Simulation summary

- Ag3Bi in Pm-3m: BLYP volume per atom 22.6 A^3/atom
- zinc-blende GaN in F-43m: PBEsol volume per atom 11.4 A^3/atom; vs measured: GaN (P63mc): volume 11.52 Å³/atom (diffraction)
- FeAs4 in C2/c, +1.5% biaxial strain in the (100) plane: SevenNet-l3i5 (machine-learned potential) volume per atom 18.9 A^3/atom
- marcasite-type RuAs2 in Pnnm: PBE volume per atom 17.2 A^3/atom; vs measured: volume 16.61 Å³/atom (diffraction)
- K2Hg3Si2S8 in C2, No. 5: PET-OMat-S (machine-learned potential) volume per atom 27.1 A^3/atom
- W3MoO12 in Pmm2: PET-OMAD-S (machine-learned potential) volume per atom 13.9 A^3/atom
- Cd4Zn2S3Se3 in P3m1: PET-OMat-S (machine-learned potential) volume per atom 25.9 A^3/atom
- MgZn2O3 in C2, No. 5: PBEsol volume per atom 11.8 A^3/atom
- Co4GeSi3 in R3, No. 146, -2% uniaxial strain along [1-100]: MACE-MPA-0 (machine-learned potential) volume per atom 11.0 A^3/atom
- Mg3ZnF8 in Imm2, No. 44: PBEsol volume per atom 11.1 A^3/atom
- CsBiF6 in R-3, No. 148: r2SCAN volume per atom 18.7 A^3/atom; vs measured: volume 18.78 Å³/atom (diffraction)
- NbTi2Ni2Si3 in Pm, No. 6: LAK volume per atom 14.4 A^3/atom